Simulation summary

Calculations on Sr₃MoS₆ (C2/m) with PET-MAD-S 1.6 (machine-learned potential) yield a cell volume per atom of 25.6 A^3/atom.
With r²SCAN+SOC, we obtain for Au₄Cu₄Ge (I4/mmm) a cell volume per atom of 14.9 A^3/atom.
With PET-MAD-S 1.6 (machine-learned potential), we obtain for Cu₆BiSbSe₈ (Amm2) (biaxially strained by +2.4% in the (001) plane) a cell volume per atom of 23.4 A^3/atom.
With DFT-PBEsol, we obtain for MoGa₂ (P6₂22) a cell volume per atom of 17.4 A^3/atom.
Calculations on V₁₅Cr (Cmmm) with PET-OMat-S (machine-learned potential) yield a cell volume per atom of 13.3 A^3/atom.
Calculations on Ta₂MoRu₈Ni (P3m1) with DFT-PBEsol yield a cell volume per atom of 14.3 A^3/atom.
Calculations on CsCaI₃ (Cmcm) with DFT-r2SCAN yield a cell volume per atom of 44.9 A^3/atom.
Calculations on PdAgCuS4 (Imma) with PET-MAD-S 1.6 (machine-learned potential) yield a cell volume per atom of 18.6 A^3/atom.
With DFT-PBEsol, we obtain for La₂PdNiSn₂ (P6̄m2) a cell volume per atom of 23.4 A^3/atom.
Calculations on Mg₂PN₃ (Cmc2₁) (biaxially strained by -1.2% in the (100) plane) with DFT-HSE06 yield a cell volume per atom of 10.5 A^3/atom. In experiments on unstrained Mg2PN3 (Cmc21), the volume is 10.87 Å³/atom (diffraction).
Calculations on Si (Pm3̄m) (R3̄m symmetry prior to optimization) with r²SCAN+rVV10 yield a cell volume per atom of 16.0 A^3/atom. As measured, Si (Fd-3m) has a volume of 20.02 Å³/atom (300 K, diffraction).
Calculations on FeBiO₄ (I4₁/a) (at 1.5 GPa) with DFT-r2SCAN yield a cell volume per atom of 12.1 A^3/atom.
With DFT-PBEsol, we obtain for RuNiCu (Imm2) (+0.8% axial strain in the [010] direction) a cell volume per atom of 11.8 A^3/atom.
With GFN1-xTB (tight binding), we obtain for Pb₃HgTe₄ (P4/mmm) a cell volume per atom of 29.6 A^3/atom.
With DFT (LDA), we obtain for Ni2SiGe (Fm-3m) (at 8 GPa) a cell volume per atom of 11.1 A^3/atom.
Calculations on ZrRuFeSi (F4̄3m) with SevenNet-0 (machine-learned potential) yield a cell volume per atom of 14.3 A^3/atom.
With vdW-DF3-opt1, we obtain for Sc₄CoRu₃C₈ (I4̄2m) a cell volume per atom of 11.1 A^3/atom.
With MACE-MPA-0 (machine-learned potential), we obtain for Zr₃Se (Cmcm) a cell volume per atom of 20.7 A^3/atom.
Calculations on Bi2OS2 (P4/nmm) (-2.25% biaxial strain in the (001) plane) with r²SCAN+D3(BJ) yield a cell volume per atom of 21.1 A^3/atom.
With DFT-PBEsol, we obtain for Hf₂CoCu₃Al₂ (P3m1) a cell volume per atom of 14.6 A^3/atom.
With PET-OMat-S (machine-learned potential), we obtain for Cd₃Zn₂Se₂Te₃ (Imm2) a cell volume per atom of 30.9 A^3/atom.
With DFT-HSE06, we obtain for Ti₁₀ON (P1̄) a cell volume per atom of 14.8 A^3/atom.
Calculations on Sr₂CoCuP₂ (P6̄m2) with DFT-PBEsol yield a cell volume per atom of 19.5 A^3/atom.
With DFT-PBEsol, we obtain for YbBiO₄ (I4₁/amd) a cell volume per atom of 14.8 A^3/atom.